When PtNiCu2 (C2/m) (at 4.5 gigapascals) is calculated with PBE, the frequency of the lowest Γ-point optical mode (negative values denote imaginary frequencies) is 110.6 cm^-1. When GaAl4P4As (R3m) is calculated with r2SCAN (remark: without LO-TO splitting), the highest phonon wavenumber at q = 0 (without LO–TO splitting) is 477 cm^-1. When ordered ZnS0.5Te0.5 (P6_3mc) (P3m1 chemical order, 50% hetero-pairs) is calculated with LDA, the total energy minus that of the P3m1 configuration in which 25% of pairs are unlike is 4.371 meV per atom. When ordered Si0.5Ge0.5 (Cm) (ε_[100] = -1.5%, uniaxial) is calculated with GFN1-xTB (tight binding), the cell volume per atom is 24.6 A^3/atom. We ran r2SCAN on Sb2AlP2As (I-4m2) (remark: doubtful: it includes the strain energy of another functional's geometry) and found that its heat of formation is 0.06 eV per atom. When Cs2FeCdC6N6 (Fm-3m) is calculated with PBE, the cell volume per atom is 19.8 A^3/atom. When EuAu5 (P6/mmm) is calculated with PBEsol, the net spin moment is 1.16 μ_B/atom. As measured, it has a net moment of 1.17 μB/atom (at 2 K, by magnetisation measurements, on a single crystal). We ran r2SCAN on hcp Ru (P6_3/mmc) (biaxial ε∥ = +2.25%, (0001) plane) and found that its computed Eg is 0.00 eV. In experiments on unstrained Ru (P63/mmc), the band gap is 0 eV (a metal, no gap). When Fe2PtCo (Pmm2) is calculated with EAM (force field), the B0 is 172 GPa. We ran Stillinger-Weber (force field) on ordered Hg0.125Zn0.875S0.75Se0.25 (Cm) and found that its G_VRH is 31.32 GPa and its E_Hill is 83.43 GPa. When Cs2AuF4 (I4/mmm) is calculated with PBE (remark: doubtful: it includes the strain energy of another functional's geometry), the heat of formation is -1.93 eV per atom. When PbZnSSe (Pmm2) is calculated with PET-OMat-S (machine-learned potential), the frequency of the lowest Γ-point optical mode (negative values denote imaginary frequencies) is -99.33 cm^-1. When CoPt2NiSi2 (R3m) (at 3 gigapascals) is calculated with r2SCAN, the electronic density of states near the Fermi level (within about 0.2 eV) is 0.601 states/eV per atom. We ran PBEsol on zinc blende InAs (F-43m) (biaxial ε∥ = -1.5%, (001) plane) and found that its cell volume per atom is 27.9 A^3/atom. In experiments on unstrained InAs (F-43m), the volume is 27.79 Å³/atom (diffraction). When In2Ni2Ga2O9 (Pbam) is calculated with PBE+U, the computed lowest unoccupied minus highest occupied band energy on the Brillouin-zone sampling grid (can exceed the band gap, 0 if smaller than 0.1 eV) is 0.00 eV. When AlB2N3 (P3m1) is calculated with r2SCAN+D3(BJ), the electronic density of states near the Fermi level (within about 0.4 eV) is 0.183 states/eV per atom. We ran optB88-vdW on TiSn3S5Se3 (Pm) and found that its heat of formation is -0.63 eV per atom. We ran HSE06 on a two-dimensional crystal of ordered In0.5Ga0.5S0.5Se0.5 (isotropic in-plane strain of +1.5%) and found that its computed lowest direct band-gap energy E_dir is 2.438 eV. We ran PBEsol on SrCaF4 (P4/nmm) and found that its lattice constant a is 3.942 angstrom, its c-axis lattice parameter is 11.22 angstrom, its density is 3.878 g/cm³ and its average nearest-neighbor distance is 2.407 angstrom. When Pt2Ag2AlAs (P4mm) is calculated with PBEsol, the density is 11.63 g/cm³, the average nearest-neighbor distance is 2.550 angstrom, the lattice constant a is 3.982 angstrom, the c-axis lattice parameter is 6.373 angstrom and the ⟨dNN⟩ (Pt site, 4-fold coordination) is 2.556 angstrom. We ran PBEsol on TiS2 (P4_2/nmc) (at 4 gigapascals) and found that its density of states at the Fermi level is 0.037 states/eV per atom. When B2 ScRu (biaxial ε∥ = +1.5%, (001) plane) is calculated with CHGNet 0.3.0 (machine-learned potential) (remark: without LO-TO splitting), the highest phonon wavenumber at q = 0 (without LO–TO splitting) is 106 cm^-1. We ran PBEsol on ordered PbZr0.5Ti0.5O3 (P4/mmm) and found that its computed Eg is 1.58 eV. We ran HSE06 on a sheet of BiSbI6 (+1% uniaxial strain along a shortest lattice vector) and found that its computed lowest direct band-gap energy E_dir is 3.031 eV. When ZrSi5C5Sn (P3) is calculated with PBE, the cell volume per atom is 12.8 A^3/atom. We ran PBE on NiCuAl2 (P4/mmm) (biaxial ε∥ = -1%, (001) plane) and found that its cell volume per atom is 12.6 A^3/atom. When rock salt HfN is calculated with rev-vdW-DF2, the B0 is 277 GPa. Experimentally, it has a bulk modulus of 306 GPa (rock salt, from single-crystal elastic constants). We ran rSCAN on AlNbO4 (P-4m2) (remark: doubtful: it includes the strain energy of another functional's geometry) and found that its heat of formation is -2.92 eV per atom. We ran MACE-MPA-0 (machine-learned potential) on Co2PdPtCu4 (P4mm) (biaxial ε∥ = +1.5%, (001) plane) and found that its strain energy is 2.560 meV per atom and its mean in-plane normal stress in the tension-positive convention is 2.017 GPa. When hcp Lu (ε = -2.25% along [0001], all other strain components zero) is calculated with PET-OMAD-S (machine-learned potential) (remark: without LO-TO splitting), the highest phonon wavenumber at q = 0 (without LO–TO splitting) is 122 cm^-1. We ran PBEsol on chalcopyrite InGaP2 (I-42d) (-1.5% biaxial strain in the (001) plane) and found that its cell volume per atom is 22.2 A^3/atom. When AsAlN2 (P3m1) is calculated with PET-OMat-S+D3(BJ) (machine-learned potential), the cell volume per atom is 13.5 A^3/atom.